Calculated properties

| crystal | space group | case | theory | remark | result | measured |
|---|---|---|---|---|---|---|
| Ti5C2N3 | Immm | - | MACE-MPA-0 (machine-learned potential) | - | shear modulus (Hill average) 200.8 GPa; Young's modulus (Hill average) 486.3 GPa | Ti5C2N3 (alloy, Fm-3m): Young's modulus = 459 GPa (298 K, sound velocity); TiC0.40N0.60 (rocksalt (B1), Fm-3m): shear modulus = 200 GPa (ceramic, 300 K, surface Brillouin scattering) |
| Au$_5$Sb | R32 | cadmium-for-antimony substitution, on 1 of 4 sublattice sites | PET-OMAD-S (machine-learned potential) | - | substitution energy -0.78 eV | - |
| zinc blende SnGe(110) | - | hydrogen-terminated film, 8.8 Å thick | GGA-PBEsol | - | ionization energy 4.47 eV | - |
| GaP | P3m1 | lead-for-gallium substitution, on 1 of 18 sublattice sites | DFT-LDA | doubtful | net spin moment of the cell 0.445 μB; largest spin moment on one atom 0.054 μB | - |
| MgSn$_5$O$_6$ | Pm | freestanding sheet, 1-layer | HSE06@PBE | doubtful | ionization energy 5.65 eV | - |
| Mg$_3$ZnGe$_2$Si$_2$N$_8$ | P1 | - | PBEsol+D3 | - | hole mass (harmonic mean over directions) 1.310 m_e | - |
| Al$_4$P$_2$AsSb(11$\bar{2}$0) | R3m | 4.0 Å thick film | PBE+D3(BJ) | - | electron affinity 3.76 eV | - |
| Ti2NbCN2 | P3m1 | neutral Ti vacancy (next to 6 N), 24-atom cell | GGA-PBE | - | mean outward shift of the defect site's first shell of neighbours 0.085 Å; largest shift of a host atom 0.086 Å | - |
| α-TeO$_2$ | P4$_1$2$_1$2 | - | r²SCAN | - | calculated smallest direct gap 3.372 eV | smallest direct gap = 3.79 eV (alpha-TeO2 (paratellurite), powder, diffuse reflectance spectroscopy) |
| Zn$_4$S$_3$Se | Pm | indium-for-zinc substitution (site 1 of 4), x_In = 12.5% | GGA-PBEsol | - | lattice constant a 6.430 Å; lattice constant b 3.890 Å; lattice constant c 6.762 Å; mean distance from the doped site to its 4 nearest neighbours 2.599 Å; change in volume per atom 5.663 % | - |
| PbSb2O6-type SrSb2O6 | P-31m | neutral Sb vacancy, 27-atom cell | GGA-PBE | - | net spin moment of the cell 5 μB; largest spin moment on one atom 0.627 μB | - |
| InGa$_4$P$_3$As$_2$(11$\bar{2}$0) | R3m | 4.0 Å thick film | GGA-PBE | - | ionization energy 5.32 eV | - |
| GeSi$_3$O$_8$ | Cmmm | antimony-for-silicon substitution (site 1 of 2), on 1 of 6 sublattice sites | HSE | - | calculated widest gap near the Fermi level 3.308 eV; calculated gap between filled and empty levels 0.000 eV | - |
| Hf2GaSb3 | P-4m2 | Ge substituting for Ga, 1 in 4 | GGA-PBEsol | - | substitution energy -0.05 eV | - |
| Cu$_3$PS$_4$ | Pmn2$_1$ | - | GGA-PBE | - | volume 17.8 Å³/atom | volume = 17.52 Å³/atom (diffraction) |
| AgAuF$_4$ | Fmmm | - | HSE06@PBE | - | calculated widest gap near the Fermi level 3.038 eV; calculated gap between filled and empty levels 3.038 eV | - |